DFT results

Formula & Symmetry & System & Functional & Remark & Result & experiment \\
\hline
orthorhombic VBa$_3$O$_6$ & #36 & - & r2SCAN & - & mean atomic volume 19.8 Å^3/atom & - \\
NbNiSi2 & Pnma & - & r2SCAN & - & shear elastic modulus 71 GPa; elastic modulus (E) 187 GPa & - \\
orthorhombic Gd$_3$NSe$_3$ & #62 & - & r²SCAN with the gap of HSE06, with independent particles & - & extinction coefficient κ of the film at a wavelength of 365 nm 0.65; 365 nm refractive index (RI) of the film 3.37 & - \\
monoclinic Mn$_3$Ca$_2$O$_8$ & #12 & - & r2SCAN & - & mean atomic volume 11.4 Å^3/atom & volume = 11.53 Å³/atom (diffraction) \\
monoclinic V$_4$Mn$_5$O$_{12}$ & #15 & - & r²SCAN+U, with HSE06's ε∞ & - & low-frequency dielectric constant 12.0 & - \\
monoclinic OsP$_4$ & #14 & - & HSE06 & - & calculated direct gap E$_g$^dir 1.66 eV & OsP4 (h, triclinic, P-1): band gap = 0.6 eV (powder, 450 to 500 K, thermal gap, twice the resistivity activation energy, resistivity vs temperature) \\
orthorhombic VTaB$_3$ (1 0 1) & #63 & - & r2SCAN & - & surface energy per unit area 2.68 J/m^2 & - \\
orthorhombic ZnSc$_2$N & #63 & - & r2SCAN & - & formation energy from the elements -1.24 eV/atom & - \\
monoclinic SnGaDy$_2$ & #11 & - & r²SCAN+rVV10 & 4f moments left out & magnetic moment per atom 0.00 μ_B/atom & - \\
orthorhombic Al$_4$ThSi$_2$ & #65 & - & r2SCAN & - & color coordinate difference a* − b* -0.3 & - \\
triclinic SnHf$_3$O$_8$ (0 0 1) & #1 & - & r2SCAN & - & surface energy per unit area 1.49 J/m^2 & - \\
B1 InN & - & - & r²SCAN with the gap of HSE06, with independent particles & - & extinction coefficient κ of the film at a wavelength of 193 nm 2.72; 193 nm refractive index (RI) of the film 2.78; thickness giving an optical density (OD) of 3 at a wavelength of 193 nm 37 nm & - \\
tetragonal TaLaNaKO$_5$ (0 0 1) & #129 & - & r2SCAN & - & surface energy per unit area 0.63 J/m^2 & - \\
orthorhombic Ga$_9$Cu$_2$Y$_3$ (0 1 1) & #71 & - & r2SCAN & - & surface energy per unit area 1.04 J/m^2 & - \\
orthorhombic InMgLi & #63 & spin-orbit: if heavy & phonons alone in r²SCAN, at 300 K & - & intrinsic (phonon-limited) resistivity ρ$_e$-ph at T = 300 K (r²SCAN plus SOC correction, if any) 11.98 uOhm cm; electron MFP at 300 K (r²SCAN, incl. SOC correction if any) 11.4 nm & - \\
tetragonal AlY$_5$Te$_4$ & #87 & - & r2SCAN & - & shear elastic modulus 35 GPa; elastic modulus (E) 88 GPa & - \\